{"formula": "cubic K4AuCl3", "sg": "Pm-3m", "xc": "AM05", "mean atomic volume [A^3/atom]": 33.7}
{"formula": "Mg4Ag3PtSb4", "sg": "P-43m", "xc": "PET-OMAD-S (machine-learned potential)", "mean atomic volume [A^3/atom]": 22.0}
{"formula": "tetragonal Pd3Al2", "sg": "I4/mmm", "xc": "GGA-PBEsol", "electron-phonon resistivity at 300 K [μΩ cm]": 7.1}
{"formula": "monoclinic InAl2P2Sb", "sg": "Cm", "xc": "r2SCAN+D3(BJ)", "remark": "doubtful: it includes the strain energy of another functional's geometry", "formation enthalpy [eV atom⁻¹]": -0.45}
{"formula": "MnP-type tungsten phosphide", "sg": "Pnma", "case": "+3% biaxial strain in the (001) plane", "xc": "HSE", "calculated bandgap energy [eV]": 0.00, "experimental value": "unstrained WP (Pnma): band gap = 0 eV (a metal, no gap)"}
{"formula": "Gd6TeO12", "sg": "R-3", "xc": "PBEsol+SOC", "max. atomic spin moment ms [Bohr magnetons]": 6.733, "largest orbital moment magnitude on any atom [Bohr magnetons]": 0.016}
{"formula": "In2Ga5As6Sb", "sg": "R3m", "xc": "HSE", "formation enthalpy [eV atom⁻¹]": -0.37}
{"formula": "tetragonal In2Al2PSb3", "sg": "P-4m2", "xc": "HSE", "calculated bandgap energy [eV]": 1.11}
{"formula": "tetragonal aluminum antimonide", "sg": "P4_2/mnm", "case": "-1% uniaxial strain along [110]", "xc": "r²SCAN", "mean atomic volume [A^3/atom]": 30.9, "experimental value": "unstrained AlSb (F-43m): volume = 28.86 Å³/atom (diffraction)"}
{"formula": "rhombohedral Cd3BeS3Te", "sg": "R3m", "xc": "LC-ωPBE", "calculated direct band gap [eV]": 6.833, "Hill shear modulus [GPa]": 25.72, "Young's modulus (Voigt–Reuss–Hill average) [GPa]": 68.64, "stiffness matrix element C11 [GPa]": 105.0, "stiffness matrix element C12 [GPa]": 48.05, "stiffness matrix element C13 [GPa]": 48.83}
{"formula": "rhombohedral AuScS2", "sg": "R-3m", "xc": "HSE", "calculated direct band gap [eV]": 3.104}
{"formula": "tetragonal sodium zinc arsenate", "sg": "I-4", "xc": "GGA-PBEsol", "me* [mₑ]": 0.44}
{"formula": "Ag2PbO2", "sg": "C2/c", "case": "-2.4% biaxial strain in the (010) plane", "xc": "DD-PBE0", "calculated direct band gap [eV]": 2.563}
{"formula": "monoclinic lanthanum niobate", "sg": "P2/c", "xc": "GGA-PBEsol", "calculated bandgap energy [eV]": 3.38, "experimental value": "LaNbO4 (monoclinic fergusonite, C2/c): band gap = 4.35 eV (powder, UV-vis diffuse reflectance)"}
{"formula": "tetragonal perovskite barium metaplumbate", "xc": "r2SCAN50", "mean atomic volume [A^3/atom]": 14.8, "experimental value": "BaPbO3 (C2/m): volume = 15.47 Å³/atom (diffraction)"}
{"formula": "rhombohedral BiAlF6", "sg": "R-3", "case": "at 12 GPa", "xc": "r²SCAN", "mean atomic volume [A^3/atom]": 11.2}